HSE06 gives a sheet of CdCl2-type CoCl2 [R-3m] (1 layer) a magnetic moment of 1.00 μ_B/atom. RPBE gives ZrSi₄GeN₈ [#82] (remark: doubtful: it includes the strain energy of another functional's geometry) a heat of formation of -0.76 eV atom⁻¹. vdW-DF-cx gives BAs [#194] a mean atomic volume of 17.9 Å3/atom. Measurements on BAs (F-43m) find a volume of 13.63 Å³/atom (diffraction). PBEsol predicts that Al substituting for Ge (site 5 of 7) in SiGe7 [P3m1] (1 in 28) has a lattice parameter a of 3.987 Å, a c of 13.12 Å, a mean dopant–neighbour distance over the 4 closest atoms of 2.449 Å and a relative variation of the volume per atom of 0.171 %.